[r2SCAN+SOC] ε-Cu3Sn in Pmmn, +0.8% biaxial strain in the (001) plane: volume = 14.1 Å³/atom; vs experiment: unstrained Cu3Sn (Pmmn): volume = 14.05 Å³/atom (diffraction)
[r²SCAN] CuScO2 in C2/m: volume = 12.8 Å³/atom; vs experiment: CuScO2 (P63/mmc): volume = 12.79 Å³/atom (300 K, diffraction)
[HISS] SnSbAsO₆ in P312, trigonal: volume = 13.2 Å³/atom
[PET-MAD-S 1.6 (machine-learned potential)] MoCuAl₄ in R-3m, rhombohedral: volume = 16.8 Å³/atom
[SevenNet-l3i5 (machine-learned potential)] Ti2CuAg3 in P-6m2, -0.75% biaxial strain in the (11-20) plane: volume = 16.2 Å³/atom
[r2SCAN+SOC] Ag₂CuSiTe₄ in I-42m, tetragonal, +2% uniaxial strain along [001]: volume = 28.8 Å³/atom
[r²SCAN] LuSbO₄ in C2/m, monoclinic: volume = 14.8 Å³/atom
[r²SCAN] Mn in R-3m, rhombohedral, -1% biaxial strain in the (0001) plane: volume = 10.3 Å³/atom; vs experiment: unstrained Mn (I-43m): volume = 12.20 Å³/atom (diffraction)
[rVV10] TiZr₃SSe₇ in P3m1, trigonal: volume = 24.8 Å³/atom
[mBEEF] K₂ZnSiS₄ in I-4, tetragonal: volume = 25.1 Å³/atom
[rev-vdW-DF2] HfWS₂Te₂ in P-6m2, hexagonal: volume = 23.8 Å³/atom
[r2SCAN0] Cd5HgTe6 in P31m: volume = 34.8 Å³/atom
[GGA-PBEsol] ScAgSe2 in P3m1: volume = 23.0 Å³/atom
[PET-OMAD-S+D3(BJ) (machine-learned potential)] ZrSe₂Br₂ in C2/m, monoclinic: volume = 24.7 Å³/atom
[HSE] CdO in I4/m: volume = 19.3 Å³/atom; vs experiment: CdO (Fm-3m): volume = 12.94 Å³/atom (diffraction)
[GGA-PBEsol] SrPd₂SnP in I4mm, tetragonal: volume = 20.1 Å³/atom
[PET-MAD-S 1.6 (machine-learned potential)] La₄Al₄SeS in C2/m, monoclinic: volume = 26.5 Å³/atom
[r2SCAN+D3(BJ)-ATM] Cs2Na2OIBr in I4mm: volume = 31.9 Å³/atom
[r²SCAN] Pd₃SnSe₅ in R3, rhombohedral: volume = 20.5 Å³/atom
[r²SCAN] MgNi2Al in P4/mmm, +0.75% uniaxial strain along [110]: volume = 12.8 Å³/atom
[r²SCAN] ordered Hf₁.₅Zr₀.₅Si in Fmm2, orthorhombic: volume = 18.8 Å³/atom
[r2SCAN+rVV10] Ti₂NbPd in Cmmm, orthorhombic: volume = 16.2 Å³/atom
[MACE-MPA-0 (machine-learned potential)] Mg₂TiO₄ in P-3m1, trigonal: volume = 11.7 Å³/atom
[PET-MAD-S 1.6 (machine-learned potential)] Ga₂BNP₂ in Cm, monoclinic: volume = 14.0 Å³/atom
[GGA-PBEsol] Ba₃CuN₂O in P4/mmm, tetragonal: volume = 20.6 Å³/atom
[GGA-PBEsol] Au₂CuSbSe₄ in I-42m, tetragonal: volume = 24.9 Å³/atom
[MACE-MPA-0 (machine-learned potential)] alpha-BiFeO₃: volume = 13.1 Å³/atom; vs experiment: volume = 12.48 Å³/atom (diffraction)
[r²SCAN] Y₂VAu₃ in R-3m, rhombohedral: volume = 20.8 Å³/atom
[r²SCAN] Ba₄Cd in I4/m, tetragonal: volume = 53.8 Å³/atom
[DFT-LDA] Cd₂Zn₂SeTe₃ in P-4m2, tetragonal: volume = 28.3 Å³/atom
[HISS] Cd3Hg3Se5Te in P3m1, -0.5% biaxial strain in the (10-10) plane: volume = 29.4 Å³/atom
[r²SCAN] Cd₂MgS₂Te in P3m1, trigonal: volume = 27.6 Å³/atom